First-principles data

Task: estimate the LDA result for Ca2Ir2Pb (space group Immm) (remark: doubtful: it includes the strain energy of another functional's geometry).
Answer: ΔH_f -0.34 eV per atom

Q: What does PBEsol give for rhombohedral MnPdTe (manganese palladium telluride) (space group R3m)?
A: The D(E) averaged from about 0.4 eV below to about 0.4 eV above E_F is 0.315 states/eV per atom and the largest local spin magnetic moment μ_spin is 4.076 Bohr magnetons.

Task: estimate the GFN1-xTB (tight binding) result for rhombohedral ordered AlP0.2As0.8 (space group R-3m).
Answer: cell volume per atom 16.6 Å^3/atom

Q: What does PET-OMAD-S (machine-learned potential) give for orthorhombic Y4GeBiSe2 (space group Imma) (62% unlike-species pairs, Imma ordering)?
A: The ΔH_f is -1.42 eV per atom.

Q: What does PBEsol give for MoCrSb4 (space group Cm) (+1.2% biaxial strain in the (001) plane)?
A: The cell volume per atom is 20.9 Å^3/atom.

Q: What does MACE-MPA-0+D3(BJ) (machine-learned potential) give for orthorhombic Ga2AlB2N5 (space group Imm2) (strained +1.8% in shear between [010] and [001])?
A: The ΔE vs. the undeformed cell is 1.650 meV/atom and the shear stress is 3.379 GPa.

Task: estimate the SevenNet-0 (machine-learned potential) result for rhombohedral Y3C2 (yttrium carbide) (space group R-3m).
Answer: cell volume per atom 20.9 Å^3/atom

Q: What does optB86b-vdW+U give for orthorhombic AuNCO (space group Cmcm) (remark: doubtful)?
A: The hole effective mass m_h* harmonically averaged over directions is 0.490 m₀.

Q: What does MS0 give for trigonal SrTa2O6 (strontium tantalum oxide) (space group P-31m) (+2.4% equibiaxial strain in (10-10))?
A: The calculated E_gap is 4.73 eV.
Measurements on unstrained SrTa2O6 (orthorhombic, Pnma) find a band gap of 4.4 eV.

Q: What does mBJ give for tetragonal LiYO2 (space group I4_1/amd)?
A: The calculated E_g^dir is 6.104 eV.

Task: estimate the r2SCAN+rVV10 result for trigonal NbW2MoS8 (niobium tungsten molybdenum sulfide) (space group P3m1) (+2.4% strain along the [1-100] axis, no transverse cell relaxation).
Answer: average nearest-neighbor distance ⟨d_NN⟩ 2.426 angstrom, minimum distance from S to its nearest neighbors 2.416 angstrom and maximum first-shell S–neighbour separation r_max 2.463 angstrom

Task: estimate the vdW-DF2 result for GaIn4P2As3 (space group R3m) (remark: doubtful: it includes the strain energy of another functional's geometry).
Answer: ΔH_f -0.16 eV per atom

Task: estimate the r2SCAN+D3(BJ) result for monoclinic BiAs7S12 (space group Pm).
Answer: cell volume per atom 22.4 Å^3/atom

Q: What does LDA give for tetragonal In5Al2Sb7 (indium aluminum antimonide) (space group I-4m2) (remark: doubtful: it includes the strain energy of another functional's geometry)?
A: The ΔH_f is -0.10 eV per atom.

Q: What does r²SCAN give for tetragonal intermetallic Zr4CuAl (space group P4/mmm)?
A: The mass density is 6.295 g/cc, the average nearest-neighbor distance ⟨d_NN⟩ is 2.921 angstrom, the lattice parameter a is 3.144 angstrom, the c lattice constant is 12.16 angstrom and the ⟨d_NN⟩ (Zr site, 12-fold coordination) is 3.086 angstrom.

Task: estimate the TM result for Mn4Fe2GeSi (space group P-4m2) (remark: doubtful: it includes the strain energy of another functional's geometry).
Answer: ΔH_f -0.36 eV per atom

Q: What does PBEsol give for orthorhombic AgSnTlS3 (silver tin thallium sulfide) (space group Cmcm) (+0.8% equibiaxial strain in (001)) (remark: doubtful)?
A: The imaginary part of the refractive index at 589 nm is 1.608.

Task: estimate the PBEsol result for orthorhombic intermetallic AgCu4NiSn2 (space group Pmm2) (under uniaxial strain of -3% in the [010] direction).
Answer: D(E) averaged from about 0.2 eV below to about 0.2 eV above E_F 0.335 states/eV per atom, ΔE vs. the undeformed cell 5.508 meV/atom and σ (uniaxial, tension positive) -4.374 GPa

Q: What does LDA give for tetragonal Lu3ZnN (lutetium zinc nitride) (space group P4/mmm)?
A: The calculated E_gap is 0.00 eV.

Q: What does r²SCAN give for A15 V3Si (under uniaxial strain of +0.75% in the [111] direction)?
A: The cell volume per atom is 12.9 Å^3/atom.
Experiment gives unstrained V3Si (Pm-3n) a volume of 13.15 Å³/atom (diffraction).

Q: What does PET-OMAD-S (machine-learned potential) give for wurtzite InSb (space group P63mc)?
A: The cell volume per atom is 34.6 Å^3/atom.
As measured, InSb (F-43m) has a volume of 33.85 Å³/atom (diffraction).

Q: What does HSE06+D3(BJ) give for trigonal FeNiSe (iron nickel selenide) (space group P-3m1)?
A: The calculated E_gap is 0.00 eV.

Q: What does B3LYP give for Sn2SeTe (space group Cm) (+0.5% uniaxial strain along [100])?
A: The calculated E_g^dir is 1.609 eV.

Q: What does PET-MAD-S 1.6 (machine-learned potential) give for rhombohedral WS2 (tungsten sulfide) (space group R-3m) (remark: doubtful: it includes the strain energy of another functional's geometry)?
A: The ΔH_f is -0.66 eV per atom.
Experimentally, WS2 (hexagonal, P63/mmc) has a formation enthalpy of -259.4 kJ/mol (298 K).

Task: estimate the HSE06 result for tetragonal intermetallic La2Ir4GaPb3 (space group P-4m2).
Answer: cell volume per atom 22.1 Å^3/atom

Q: What does PBEsol give for Ti2SiGe (space group Pmmm)?
A: The D(E) averaged from about 0.2 eV below to about 0.2 eV above E_F is 0.593 states/eV per atom and the mean magnitude of the group velocity on the Fermi surface is 3.724 10⁵ m/s.

Task: estimate the vdW-DF2 result for tetragonal Li2MoS4 (lithium molybdenum sulfide) (space group I-42m).
Answer: cell volume per atom 25.9 Å^3/atom

Q: What does SevenNet-0 (machine-learned potential) give for MnFeCo2Ni4 (space group Pmm2)?
A: The ΔH_f is -0.01 eV per atom.

Task: estimate the PET-OMAD-S (machine-learned potential) result for tetragonal ordered Ba0.25Ca0.75MgBiH (space group I4mm).
Answer: second-order elastic constant C44 24.38 GPa, ν (Hill average) 0.253, polycrystalline longitudinal sound velocity 3.427 km s⁻¹, transverse sound velocity v_t of the polycrystalline aggregate 1.972 km s⁻¹ and θ_D from elastic constants 231.2 K

Task: estimate the HSE06 result for tetragonal ordered NbVSi2As1.5P0.5 (space group I4mm).
Answer: D(E) averaged from about 0.4 eV below to about 0.4 eV above E_F 0.160 states/eV per atom

Task: estimate the r²SCAN result for tetragonal intermetallic MnRu2PtNi4 (space group P4/mmm) (remark: doubtful).
Answer: cell volume per atom 12.7 Å^3/atom

Q: What does revTPSS give for TaNbN2 (space group P-3m1)?
A: The ΔH_f is -1.05 eV per atom.